{"compound": "Li₃Cl₂I", "space_group": "I4/mmm, #139", "method": "DFT-PBEsol", "mean atomic volume [Å^3/atom]": 20.1}
{"compound": "Hg3Mg3Se4S2", "space_group": "Cm", "method": "MACE-MPA-0 (machine-learned potential)", "mean atomic volume [Å^3/atom]": 27.8}
{"compound": "ordered In₀.₅Ga₀.₅As", "space_group": "Cm, #8", "method": "DFT-PBEsol", "mean atomic volume [Å^3/atom]": 25.4}
{"compound": "ordered Sn₀.₂₅Si₀.₂₅Ge₀.₅", "space_group": "Cm, #8", "method": "GFN1-xTB (tight binding)", "mean atomic volume [Å^3/atom]": 25.2}
{"compound": "LiBGeO₄", "space_group": "I4̄, #82", "expt.": "volume = 9.99 Å³/atom (diffraction)", "method": "DFT-PBE", "mean atomic volume [Å^3/atom]": 10.3}
{"compound": "Zn₂CdSSe₂", "space_group": "P1, #1", "method": "DFT-PBEsol", "mean atomic volume [Å^3/atom]": 23.1}
{"compound": "ordered Hf₀.₂₅Ti₀.₇₅O₂", "space_group": "Immm, #71", "method": "DFT-PBE", "mean atomic volume [Å^3/atom]": 11.2}
{"compound": "Co2AlFe", "space_group": "P4/mmm", "method": "DFT-PBE", "mean atomic volume [Å^3/atom]": 11.6}
{"compound": "Li2Zn2AsP", "space_group": "P-4m2", "method": "PET-OMAD-S (machine-learned potential)", "mean atomic volume [Å^3/atom]": 16.0}
{"compound": "ordered Si₀.₃₇₅Ge₀.₆₂₅", "space_group": "P4̄3m, #215", "method": "GFN1-xTB (tight binding)", "mean atomic volume [Å^3/atom]": 23.4}
{"compound": "Hf2TiN3", "space_group": "I4/mmm", "method": "PET-MAD-S 1.6 (machine-learned potential)", "mean atomic volume [Å^3/atom]": 11.1}
{"compound": "PtZnAl₄", "space_group": "I422, #97", "method": "DFT (LDA)", "mean atomic volume [Å^3/atom]": 15.5}
{"compound": "epsilon-InSe", "method": "PBE+D3(BJ)", "mean atomic volume [Å^3/atom]": 29.0}
{"compound": "Mn₂CuAuIn₈", "space_group": "P422, #89", "method": "PET-OMat-S (machine-learned potential)", "remark": "not the ground state", "mean atomic volume [Å^3/atom]": 20.8}
{"compound": "MgZnInAl3O8", "space_group": "Cm", "method": "DFT-PBE", "mean atomic volume [Å^3/atom]": 10.8}
{"compound": "alpha-Mg", "expt.": "volume = 23.79 Å³/atom (diffraction)", "method": "DFT-r2SCAN", "mean atomic volume [Å^3/atom]": 22.5}